PtRuNi2Si2Ge2 (P1, #1), superlattice, 2/2 stacking
functional: PBE
volume: 14.2 Å³ per atom

cesium peroxide (CsO) (Immm, #71)
functional: PBEsol
volume: 25.4 Å³ per atom
measured: volume = 26.11 Å³/atom (diffraction)

TiSeS (P-3m1), 2 + 2 superlattice
functional: rev-vdW-DF2
volume: 20.2 Å³ per atom

Cd4TeSSe2 (P3m1, #156), superlattice, 1/1 stacking
functional: PBEsol
volume: 28.8 Å³ per atom